Within LDA+SOC, monoclinic ordered PtSi0.25Ge0.75 (space group Pm, monoclinic) ((100) in-plane biaxial strain of +2%) is found to have a mean density of states in a window of roughly ±0.2 eV centred on EF of 0.306 states/eV per atom.

rhombohedral CaZrPd4Bi2 (space group R-3m, rhombohedral) (under 4 GPa) was studied in DFT (PBEsol), where its relative volume change equals -4.008 %.

Sc2InAlN4 (space group Pmmm) (+1.5% biaxial strain in the (001) plane) was studied in AM05, where its hole effective mass (harmonic mean over directions) equals 0.297 mₑ.

Within DFT (PBE), w-BN (space group P63mc) is found to have a lattice constant a of 2.555 Å, a cell parameter along the c axis of 4.225 Å, a mass density of 3.450 g cm⁻³, an average nearest-neighbor distance of 1.567 Å, a d_min(B–first shell) of 1.567 Å and a first-shell B bond distance (max.) of 1.583 Å. In the lab, it shows a = 2.55 Å (wurtzite, 300 K) and a density of 3.48 g/cm³ (wurtzite, 300 K).

2H-GaP was studied in DFT (r2SCAN), where its Debye temperature ΘD from the average sound velocity equals 444.7 K. In experiments on GaP (cubic, F-43m), the Debye temperature is 460 K.

Within HSE03, orthorhombic GeS is found to have a computed band gap of 1.51 eV. As measured, GeS (Pnma) has a band gap of 1.8 eV (orthorhombic).

Within DFT (PBEsol), a nanosheet of ordered InSe0.5S0.5 (remark: doubtful) is found to have an electron affinity (EA) of 3.79 eV.

Within DFT (PBE), wurtzite CdSe (space group P63mc, hexagonal) is found to have a cell volume per atom of 30.1 Å³ per atom. Experimentally, it has a volume of 28.05 Å³/atom (diffraction).

tetragonal PtAg2Au3 (space group P4mm, tetragonal) was studied in DFT (LDA), where its cell volume per atom equals 16.1 Å³ per atom.

Within PET-MAD-S 1.6 (machine-learned potential), hexagonal MoP (space group P-6m2, hexagonal) (+1.6% uniaxial deformation along [11-20], cell otherwise fixed) is found to have an E_strain of 3.815 meV per atom and a stress along the uniaxial loading direction (positive for tension) of 5.291 GPa.

Within PBE+D4, tetragonal NaAlTe2 (space group I4/mcm, tetragonal) (+4.5% axial strain in the [100] direction) is found to have an E_strain of 0.707 meV per atom and a stress along the uniaxial loading direction (positive for tension) of 0.258 GPa.

Within DFT (PBEsol), monoclinic TaNbO5 (space group Pm, monoclinic) ((001) in-plane biaxial strain of +1.2%) is found to have a first-shell Ta bond distance (max.) of 2.147 Å and a strain component in the direction normal to (001) of -0.761 %.

rhombohedral LiVSe2 (space group R-3m, rhombohedral) (under 2 GPa) was studied in DFT (PBE), where its computed band gap equals 0.00 eV.

orthorhombic Ti2NF2Cl (space group Pmmm, orthorhombic) (-2% axial strain in the [010] direction) was studied in DFT (PBEsol), where its cell volume per atom equals 13.0 Å³ per atom.

Within PET-OMat-S (machine-learned potential), trigonal NbSi5C6 (space group P3m1, trigonal) is found to have a shear modulus (VRH average) of 115.1 GPa, a Hill Young's modulus EH of 289.5 GPa, a second-order elastic constant C11 of 410.7 GPa, a second-order elastic constant C12 of 96.23 GPa, a second-order elastic constant C13 of 81.07 GPa and a second-order elastic constant C33 of 456.7 GPa.

A nanosheet of BiSbTe3 was studied in SevenNet-0 (machine-learned potential), where its frequency of the lowest Γ-point optical mode (negative values denote imaginary frequencies) equals 35.55 1/cm.

Within DFT (PBE), RuCo3Ge2Si2 (space group Cm) is found to have a cell volume per atom of 13.3 Å³ per atom.

GaAlWO6 (space group P-421m) (+0.5% biaxial strain in the (001) plane) was studied in DFT (PBE), where its strain component in the direction normal to (001) equals -0.295 %.

Within GFN1-xTB (tight binding), Ga2Al4PAs5 (space group P3m1) is found to have a shear modulus (VRH average) of 30.62 GPa, a Hill Young's modulus EH of 79.30 GPa, a second-order elastic constant C11 of 110.0 GPa, a second-order elastic constant C12 of 48.85 GPa, a second-order elastic constant C13 of 33.13 GPa and a second-order elastic constant C33 of 129.4 GPa.

Within DFT (PBE), tetragonal AgCuSn (space group I4/mmm, tetragonal) is found to have a cell volume per atom of 19.0 Å³ per atom.

orthorhombic AlBN2 (space group Pmc21, orthorhombic) was studied in DFT (PBEsol), where its cell volume per atom equals 8.0 Å³ per atom.

trigonal ordered In0.75Ga0.25Se0.75S0.25 (space group P3m1, trigonal) ((0001) in-plane biaxial strain of +2.4%) was studied in PBE+D3(BJ), where its cell volume per atom equals 28.0 Å³ per atom.

CoNiAl2 (space group Cmcm) (+1% biaxial strain in the (001) plane) was studied in DFT (PBE), where its cell volume per atom equals 12.1 Å³ per atom.

Within DFT (PBEsol), tetragonal CaCo2Ge2 (space group I4/mmm, tetragonal) is found to have a cell volume per atom of 15.7 Å³ per atom.